Computed values

Crystal & Symmetry & System & Method & Remark & Result & experimental value \\
\hline
Pb$_2$WO$_5$ & C2/m & - & SevenNet-0 (machine-learned potential) & - & volume per atom 19.0 Å3/atom & - \\
WCrO$_4$ & P$\bar{4}$2$_1$m & - & r²SCAN & doubtful: the average over energy may be far from the value at the Fermi level itself, and can even change the other way & DOS near E$_F$ (about ±0.4 eV) 0.100 states/eV per atom & - \\
HfZrN & Pmn2$_1$ & (100) surface plane, 4.9 Å thick film & r²SCAN & - & electron work function 3.44 eV & - \\
ordered Sn$_{0.5}$Si$_{0.5}$O$_2$ & Cmmm & (010) surface plane, 13.0 Å thick film & RPBE & doubtful: it includes the strain energy of another functional's geometry & surface energy per unit area 0.84 J/m^2 & - \\
MnP & Pnma & (100) surface plane, 10.3 Å thick film & RPBE & - & DOS near E$_F$ (about ±0.2 eV) 0.702 states/eV per atom; spin polarization near the Fermi level -16.20 %; largest on-site spin moment 2.229 Bohr magnetons & - \\
CsCuO & Cmcm & (100) surface plane, 11.8 Å thick film & rev-vdW-DF2 & - & electron affinity (EA) 1.91 eV & - \\
rutile MgF$_2$ & - & - & PET-MAD-S 1.6+D3(BJ) (machine-learned potential) & - & volume per atom 10.7 Å3/atom & volume = 10.73 Å³/atom (diffraction) \\
Ta$_2$Nb$_2$C$_3$ & R3m & (11$\bar{2}$0) surface plane, 6.2 Å thick film & MACE-MPA-0 (machine-learned potential) & - & surface energy per unit area 2.77 J/m^2 & - \\